Calculated properties

tetragonal CoAl8 (I4/mmm) by EAM (force field) (remark: doubtful: the cell is unstable against strain in DFT) => elastic constant C44 43.50 GPa, Poisson's ratio (Hill average) 0.317, longitudinal speed of sound in a polycrystal 6.553 km/s, transverse speed of sound in a polycrystal 3.389 km/s, elastic Debye temperature 448.9 K
rhombohedral Cd5Zn2Te7 (R3m) by Stillinger-Weber (force field) => elastic constant C44 16.94 GPa, Poisson's ratio (Hill average) 0.310, longitudinal speed of sound in a polycrystal 3.533 km/s, transverse speed of sound in a polycrystal 1.853 km/s, elastic Debye temperature 193.9 K
cubic Cr (Im-3m) by DFT (PBEsol) => elastic constant C44 106.0 GPa, Poisson's ratio (Hill average) 0.296, longitudinal speed of sound in a polycrystal 7.735 km/s, transverse speed of sound in a polycrystal 4.164 km/s, elastic Debye temperature 620.1 K [experiment: C44 101 GPa (cubic, single crystal, 298 K, adiabatic), Poisson's ratio 0.21 (polycrystal, 295 K), longitudinal speed of sound 6.61 km/s (at 293 K), transverse speed of sound 4.03 km/s (isotropic), Debye temperature 630 K (low-temperature value)]
tetragonal Sc2MnAgC (P4/mmm) by r2SCAN meta-GGA (remark: not the ground state; doubtful) => elastic constant C44 61.67 GPa, orbital moment of the most magnetic element 0.011 μB, Poisson's ratio (Hill average) 0.230, longitudinal speed of sound in a polycrystal 6.166 km/s, transverse speed of sound in a polycrystal 3.653 km/s, elastic Debye temperature 473.8 K
tetragonal Ca6SiGeO2 (P4/mmm) by BEEF-vdW => elastic constant C44 49.16 GPa, Poisson's ratio (Hill average) 0.162, longitudinal speed of sound in a polycrystal 6.478 km/s, transverse speed of sound in a polycrystal 4.113 km/s, elastic Debye temperature 485.0 K
tetragonal Y2Zn2In (P4/mbm) by PET-OMat-S (machine-learned potential) => elastic constant C44 48.88 GPa, Poisson's ratio (Hill average) 0.238, longitudinal speed of sound in a polycrystal 4.341 km/s, transverse speed of sound in a polycrystal 2.547 km/s, elastic Debye temperature 295.7 K
trigonal FeCo2Pd (P3m1) by PET-OMat-S (machine-learned potential) => elastic constant C44 27.24 GPa, Poisson's ratio (Hill average) 0.358, longitudinal speed of sound in a polycrystal 4.652 km/s, transverse speed of sound in a polycrystal 2.187 km/s, elastic Debye temperature 316.9 K
tetragonal Mg5Sn3 (P4/mmm), in the unit cell of Cd5Sn3 by PET-OMat-S (machine-learned potential) => elastic constant C44 6.32 GPa, Poisson's ratio (Hill average) 0.388, longitudinal speed of sound in a polycrystal 3.559 km/s, transverse speed of sound in a polycrystal 1.520 km/s, elastic Debye temperature 174.8 K
tetragonal Y2Pd3ZnSi4 (P-4m2) by PET-OMAD-S (machine-learned potential) => elastic constant C44 51.75 GPa, Poisson's ratio (Hill average) 0.357, longitudinal speed of sound in a polycrystal 5.173 km/s, transverse speed of sound in a polycrystal 2.441 km/s, elastic Debye temperature 319.5 K
LuBiO4 (I41/amd) by HSE06 hybrid DFT (remark: doubtful: the cell is unstable against strain in DFT) => elastic constant C44 52.80 GPa, Poisson's ratio (Hill average) 0.383, longitudinal speed of sound in a polycrystal 4.542 km/s, transverse speed of sound in a polycrystal 1.981 km/s, elastic Debye temperature 269.7 K
tetragonal VMo7 (P4/mmm) by PET-OMat-S (machine-learned potential) => elastic constant C44 86.55 GPa, Poisson's ratio (Hill average) 0.311, longitudinal speed of sound in a polycrystal 6.283 km/s, transverse speed of sound in a polycrystal 3.291 km/s, elastic Debye temperature 439.7 K
rhombohedral TlGa3Al3Sb7 (R3m) by PET-OMat-S+D3(BJ) (machine-learned potential) => elastic constant C44 22.36 GPa, Poisson's ratio (Hill average) 0.281, longitudinal speed of sound in a polycrystal 3.925 km/s, transverse speed of sound in a polycrystal 2.165 km/s, elastic Debye temperature 231.1 K
tetragonal ScAu2O4 (I41/a) by SevenNet-l3i5 (machine-learned potential) => elastic constant C44 36.64 GPa, Poisson's ratio (Hill average) 0.361, longitudinal speed of sound in a polycrystal 4.706 km/s, transverse speed of sound in a polycrystal 2.194 km/s, elastic Debye temperature 318.9 K
tetragonal Fe5Pt4Ni (P4/mmm) by PET-OMat-S (machine-learned potential) => elastic constant C44 107.3 GPa, Poisson's ratio (Hill average) 0.272, longitudinal speed of sound in a polycrystal 4.424 km/s, transverse speed of sound in a polycrystal 2.478 km/s, elastic Debye temperature 345.1 K
KTaO2 (P63/mmc) by MACE-MPA-0 (machine-learned potential) => elastic constant C44 61.24 GPa, Poisson's ratio (Hill average) 0.261, longitudinal speed of sound in a polycrystal 5.478 km/s, transverse speed of sound in a polycrystal 3.117 km/s, elastic Debye temperature 439.5 K
tetragonal Ba5Bi2OSe (P4/mmm) by SevenNet-0+D3(BJ) (machine-learned potential) => elastic constant C44 9.57 GPa, Poisson's ratio (Hill average) 0.317, longitudinal speed of sound in a polycrystal 2.866 km/s, transverse speed of sound in a polycrystal 1.485 km/s, elastic Debye temperature 147.3 K
trigonal Al3Se2S (P3m1), 3 GPa by PET-OMat-S+D3(BJ) (machine-learned potential) => elastic constant C44 17.81 GPa, Poisson's ratio (Hill average) 0.295
trigonal Cd3ZnS2Te2 (P3m1) by SevenNet-0 (machine-learned potential) => elastic constant C44 9.52 GPa, Poisson's ratio (Hill average) 0.372, longitudinal speed of sound in a polycrystal 3.319 km/s, transverse speed of sound in a polycrystal 1.500 km/s, elastic Debye temperature 163.0 K
wurtzite HgTe by AM05 => elastic constant C44 10.89 GPa, Poisson's ratio (Hill average) 0.351, longitudinal speed of sound in a polycrystal 2.760 km/s, transverse speed of sound in a polycrystal 1.321 km/s, elastic Debye temperature 134.8 K [experiment: HgTe (F-43m): Poisson's ratio 0.35 (290 K, Hill average from single-crystal stiffnesses), longitudinal speed of sound 2.76 km/s (298 K); HgTe (sphalerite, F-43m): Debye temperature 144 K (0 K)]
NiAuSn4 (P4/mmm) by PET-OMat-S (machine-learned potential) => elastic constant C44 8.16 GPa, Poisson's ratio (Hill average) 0.412, longitudinal speed of sound in a polycrystal 3.138 km/s, transverse speed of sound in a polycrystal 1.212 km/s, elastic Debye temperature 142.8 K
tetragonal LaFe2CoC (P4/mmm) by HSE06 hybrid DFT (remark: doubtful: the cell isn't fully relaxed) => elastic constant C44 -88.99 GPa, largest spin moment on one atom 2.740 μB
rhombohedral LuCuAl4Ge2 (R-3m) by PET-OMat-S (machine-learned potential) => elastic constant C44 43.38 GPa, Poisson's ratio (Hill average) 0.274, longitudinal speed of sound in a polycrystal 5.066 km/s, transverse speed of sound in a polycrystal 2.828 km/s, elastic Debye temperature 353.0 K
tetragonal FeIn2S4 (I-4) by PET-OMat-S (machine-learned potential) => elastic constant C44 22.39 GPa, Poisson's ratio (Hill average) 0.290, longitudinal speed of sound in a polycrystal 3.683 km/s, transverse speed of sound in a polycrystal 2.002 km/s, elastic Debye temperature 228.1 K
rhombohedral In5As4Sb (R-3m) by PET-OMAD-S (machine-learned potential) => elastic constant C44 36.78 GPa, Poisson's ratio (Hill average) 0.333, longitudinal speed of sound in a polycrystal 3.637 km/s, transverse speed of sound in a polycrystal 1.821 km/s, elastic Debye temperature 212.2 K